Computed values

Measurements on Bi2O3 (P21/c) find a Debye temperature of 316 K (α).
Q: What does AM05 give for bismite (Bi2O3)?
A: The longitudinal speed of sound is 3.15 km/s, the transverse speed of sound is 1.80 km/s and the Debye temperature is 229 K.

Experimentally, MgNi3C (Pm-3m) has a Debye temperature of 280 K (cubic anti-perovskite).
Q: What does DFT (PBE) give for MgNi3C (space group Pm-3m)?
A: The longitudinal speed of sound is 6.27 km/s, the transverse speed of sound is 2.95 km/s and the Debye temperature is 431 K.

Measurements on GdRh (Pm-3m) find a Debye temperature of 198 K (CsCl type, polycrystal, calorimetric, heat pulse calorimetry).
Q: What does BLYP give for GdRh (space group Pm-3m)?
A: The longitudinal speed of sound is 3.56 km/s, the transverse speed of sound is 1.56 km/s and the Debye temperature is 187 K.

In the lab, GaAs (F-43m) shows a longitudinal speed of sound of 5.2 km/s (cubic), a transverse speed of sound of 3.35 km/s (300 K) and a Debye temperature of 344 K (cubic).
Q: What does vdW-DF2 give for GaAs?
A: The longitudinal speed of sound is 4.39 km/s, the transverse speed of sound is 2.67 km/s and the Debye temperature is 295 K.

Experimentally, SnS (Pnma) has a longitudinal speed of sound of 3715 m/s, or 3.715 km/s (ultrasonic pulse echo), a transverse speed of sound of 1701 m/s (ultrasonic pulse echo) and a Debye temperature of 198 K (from elastic constants, ultrasonic pulse echo).
Q: What does revPBE+D3 give for α-SnS (space group Pnma)?
A: The longitudinal speed of sound is 3.77 km/s, the transverse speed of sound is 2.24 km/s and the Debye temperature is 254 K.

Experiment gives Cu3YBa2O7 (Pmmm) a longitudinal speed of sound of 4.2 km/s (ceramic, 300 K), a transverse speed of sound of 2.6 km/s (ceramic, 300 K) and a Debye temperature of 380 K (p-type).
Task: estimate the DFT-LDA result for Cu3YBa2O7 (space group Pmmm).
Answer: longitudinal speed of sound 5.94 km/s, transverse speed of sound 3.19 km/s and Debye temperature 453 K

Task: estimate the rVV10 result for θ-Al13Fe4 (space group C2/m).
Answer: longitudinal speed of sound 7.59 km/s, transverse speed of sound 4.44 km/s and Debye temperature 600 K

In the lab, V2CAs (P63/mmc) shows a Debye temperature of 444 K (211 MAX phase, calorimetric).
Task: estimate the revPBE+D3 result for V2CAs (space group P63/mmc).
Answer: longitudinal speed of sound 7.72 km/s, transverse speed of sound 4.47 km/s and Debye temperature 652 K

Experiment gives AgBr (Fm-3m) a longitudinal speed of sound of 3.06 km/s (low temperature, LA phonon velocity near zone centre) and a Debye temperature of 140 K (calorimetric, Debye fit near T = 0.3 theta).
Task: estimate the rev-vdW-DF2 result for B1 AgBr.
Answer: longitudinal speed of sound 3.02 km/s, transverse speed of sound 1.24 km/s and Debye temperature 143 K

In experiments on Nb2CAs (P63/mmc), the Debye temperature is 520 K (211 MAX phase, calorimetric).
Task: estimate the DFT (PBEsol) result for Nb2CAs MAX phase.
Answer: longitudinal speed of sound 6.99 km/s, transverse speed of sound 3.99 km/s and Debye temperature 543 K

Experiment gives FeSi (P213) a Debye temperature of 680 K (B20, from elastic constants).
Q: What does OFR2 give for ε-FeSi (space group P2_13)?
A: The longitudinal speed of sound is 8.32 km/s, the transverse speed of sound is 4.93 km/s and the Debye temperature is 737 K.

As measured, Ti2LiO4 (Fd-3m) has a Debye temperature of 657 K (normal spinel, ceramic, calorimetric, specific heat).
Q: What does vdW-DF2 give for spinel Ti2LiO4 (space group Fd-3m)?
A: The longitudinal speed of sound is 7.77 km/s, the transverse speed of sound is 4.37 km/s and the Debye temperature is 644 K.

Task: estimate the SCAN result for tetradymite-type Sb2Te2Se.
Answer: longitudinal speed of sound 2.75 km/s, transverse speed of sound 1.62 km/s and Debye temperature 158 K

Experiment gives NiYSi3 (Cmmm) a Debye temperature of 466 K (orthorhombic Cmmm, single crystal, calorimetric, thermal relaxation calorimetry).
Q: What does rev-vdW-DF2 give for NiYSi3 (space group Cmmm)?
A: The longitudinal speed of sound is 7.13 km/s, the transverse speed of sound is 4.30 km/s and the Debye temperature is 557 K.

In experiments on CdSiP2 (I-42d), the Debye temperature is 282 K (chalcopyrite).
Q: What does DFT (PBEsol) give for chalcopyrite CdSiP2?
A: The longitudinal speed of sound is 5.83 km/s, the transverse speed of sound is 3.17 km/s and the Debye temperature is 379 K.

In the lab, CdS (P63mc) shows a longitudinal speed of sound of 4.5 km/s (300 K). In the lab, CdS (wurtzite, P63mc) shows a transverse speed of sound of 1.84 km/s and a Debye temperature of 219.32 K (from elastic constants).
Q: What does PBE+D3 give for zinc-blende CdS (space group F-43m)?
A: The longitudinal speed of sound is 4.09 km/s, the transverse speed of sound is 1.83 km/s and the Debye temperature is 206 K.